First-principles data

At the GW (G0W0 from r²SCAN) level, CdS3Si (space group R-3, #148) (constrained to the ZnSiS3 lattice) shows a calculated energy gap of 2.36 eV.
According to rev-vdW-DF2, La4N2Te3 (space group C2/c, #15) (constrained to the La4N2Se3 lattice) has a calculated energy gap of 0.99 eV.
According to HISS, Al3Si2 (space group R-3m, #166) has a calculated energy gap of 0.00 eV.
At the DD-RSH-CAM+SOC level, InAl4P4As (space group R3m) (+2% uniaxial strain along [1-100], other dimensions held) shows a calculated energy gap of 1.99 eV.
At the DD-r²SCANH level, antifluorite CMg2 ((001) biaxial strain, ε = -1.5%) shows a calculated energy gap of 1.70 eV.
At the r2SCAN level, LaLiSTe (space group R-3m, #166) ((10-10) biaxial strain, ε = +0.75%) shows a calculated energy gap of 2.39 eV.
At the HSE06 level, CaIrTa (space group P4/nmm, #129) shows a calculated energy gap of 0.00 eV.
At the sX-LDA level, AuIn (space group Pm-3m, #221) shows a calculated energy gap of 0.00 eV. Measurements on AuIn (phase not stated) find a band gap of 0 eV (a metal, no gap).
According to r²SCAN+rVV10, AlCoNi2 (space group R-3m, #166) (constrained to the CoNi2Cu lattice) has a calculated energy gap of 0.00 eV.
At the sX-LDA level, B4ScTi (space group P6/mmm, #191) ((1,1) superlattice) shows a calculated energy gap of 0.00 eV.
According to PBEsol, ordered Sc0.75In0.25N (space group I4/mmm, #139) has a calculated energy gap of 0.50 eV.
According to r²SCANh, zincblende InN (5 GPa) has a calculated energy gap of 0.59 eV. Experiment gives InN (zincblende, F-43m) at ambient pressure a band gap of 0.61 eV (direct).
According to WC, Zr6RuIn2 (space group P-62m) has a calculated energy gap of 0.00 eV.
At the PBEsol level, ZrTi4NbN6 (space group P3m1) shows a calculated energy gap of 0.00 eV.
According to HSE06, BaN2Ti (space group P4/nmm, #129) has a calculated energy gap of 1.73 eV.
At the r²SCAN0 level, Mo2O4Sr (space group I4_1/amd, #141) shows a calculated energy gap of 3.84 eV.
According to BEEF-vdW, Al3Ni2 (space group Immm, #71) ((100) biaxial strain, ε = -1%) has a calculated energy gap of 0.00 eV.
According to LDA, 3C-SiC (space group F-43m) (+0.75% shear strain between [110] and [001]) has a calculated energy gap of 1.28 eV. As measured, unstrained SiC (3C, F-43m) has a band gap of 2.2 eV (bulk).
According to rVV10, Pb2S3Tl2 (space group C2/m, #12) has a calculated energy gap of 0.33 eV.
According to HSE06, CdIn4Mg4Zn3 (space group P-43m, #215) has a calculated energy gap of 0.00 eV.
At the r2SCAN level, As2Cd3PRbZn (space group Pmm2, #25) (constrained to the RbMg3ZnPAs2 lattice) shows a calculated energy gap of 0.55 eV.
At the HSE06 level, HfPdSi (space group P-6m2, #187) shows a calculated energy gap of 0.00 eV.
According to PBEsol, Cu8Ru (space group I4/mmm, #139) (3 GPa) has a calculated energy gap of 0.00 eV.
According to HSE12s, Au4HfMn (space group P4/mmm, #123) (4 GPa) has a calculated energy gap of 0.00 eV.
At the revTPSS level, Pd2Ti3 (space group I4/mmm, #139) shows a calculated energy gap of 0.00 eV.
At the r2SCAN level, PbS4Sn2Zn (space group Cm, #8) ((100) biaxial strain, ε = +3%) shows a calculated energy gap of 1.47 eV.
At the MGGAC level, Al2As3In (space group Pmn2_1, #31) shows a calculated energy gap of 1.84 eV.
At the r²SCAN+SOC level, Cu3S2Te2V (space group Cmm2, #35) shows a calculated energy gap of 0.63 eV.
According to AM05, dhcp Pd (space group P6_3/mmc, #194) has a calculated energy gap of 0.00 eV. In experiments on Pd (phase not stated), the band gap is 0 eV (a metal, no gap).
At the r²SCAN+SOC level, Cu3S3SeV (space group R3m, #160) (ε_[11-20] = +0.75%, uniaxial) shows a calculated energy gap of 1.09 eV.
According to rVV10, Mo2InGaO8 (space group Imm2) has a calculated energy gap of 0.00 eV.
According to PBEsol, O4ScV (space group C2/m, #12) has a calculated energy gap of 2.28 eV. When O4ScV (I41/amd) is measured, the optical gap is 3.49 eV (77 K, lowest band of the luminescence excitation spectrum).